Computed values

compound; space group; case; theory; remark; result; experiment
GaIn₄As₅ (gallium indium arsenide); Cm; -; DFT (PBEsol); -; E_form -0.21 eV atom⁻¹; -
Cd3ZnSeTe3; R3m; at 0.5 GPa; DFT (r2SCAN); -; average volume per atom 31.6 Å³ per atom; -
CoNb3S6; P6322; -1.5% biaxial strain in the (0001) plane; DFT (PBEsol); -; average volume per atom 15.6 Å³ per atom; -
In₃AsSb₂; Imm2; uniaxial [100] strain of -1.5%; MACE-MPA-0 (machine-learned potential); without LO-TO splitting; highest phonon wavenumber at q = 0 (without LO–TO splitting) 198 1/cm; -
Al2AsSb; R3m; -; DFT (LDA); -; frequency of the lowest Γ-point optical mode (negative values denote imaginary frequencies) 58.99 1/cm; -
K3Mo2Cl9; P63/mmc; +3.6% biaxial strain in the (0001) plane; DFT (PBE); -; "lattice constant a 7.431 Å; length of lattice vector c 17.40 Å; mass density 2.507 g cm⁻³; ⟨d_NN⟩ 2.639 Å; minimum first-shell distance around K 3.299 Å; longest center-to-vertex distance in the K coordination polyhedron 4.001 Å"; -
HfZrO₄ (hafnium zirconium oxide); Pc; (100) biaxial strain, ε = +0.5%; DFT (PBE); doubtful; electron effective mass 2.39 m_e; -
columbite TiO₂; -; uniaxial [001] strain of +1.6%; hybrid DFT (HSE06); -; theoretical band gap E_g 4.02 eV; TiO2 (Pbcn): band gap 3.18 eV (powder, nanostructure, valence-loss EELS and UV-VIS diffuse reflectance)